Calculated properties

rev-vdW-DF2 predicts that a sheet of GeBiSbSe4 (R3m) (1 layer) has a mean distance to the nearest neighbour of 2.804 Å, a height between the outermost atoms of 10.60 Å and a lattice constant a of 4.029 Å.
r2SCAN+D3(BJ) gives Mg2SSe (P3m1) (remark: doubtful: it includes the strain energy of another functional's geometry) an energy of formation of -1.57 eV per atom.
LDA predicts that SnPb2HgSeTe3 (Pm) has an energy of mixing from Pb3HgSeTe3 and Sn3HgSeTe3 in the Amm2 structure of -2.629 meV/atom.
WC gives face-centered cubic cobalt a density of states within about 0.2 eV of the Fermi level of 1.186 states/eV per atom, a mean Fermi velocity of 3.692 10⁵ m/s, a spin polarisation near the Fermi level of -73.43 % and a largest spin moment on one atom of 1.690 μB. Experimentally, Co (cubic close-packed (fcc), nanocrystalline, Fm-3m) has an ordered moment of 1.8 μB (film, 21.6 nm, for Co, 300 K, SQUID magnetometry).
PBEsol gives a thin film exposing the (001) face of LiTiO2 (about 8 Å thick) a lattice constant a of 4.028 Å, a lattice constant b of 4.028 Å, a mean distance to the nearest neighbour of 2.000 Å and a height between the outermost atoms of 6.384 Å.
PBE predicts that substitutional antimony on the titanium site in HfTiSe4 (P-3m1) (1 in 4) has a density of states within about 0.4 eV of the Fermi level of 0.220 states/eV per atom.
HSE06 gives cubic barium titanium oxide (Pm-3m) a calculated band gap of 3.04 eV. In the lab, it shows a band gap of 3.41 eV (thermal gap from high-temperature equilibrium conductivity (above 600 C), conductivity minimum vs PO2).
WC predicts that the simple cubic germanium (111) surface (4.6 Å film) has a work function of 3.72 eV. Experiment gives Ge (Fd-3m) a work function of 4.8 eV (single crystal, (111) face, p-type).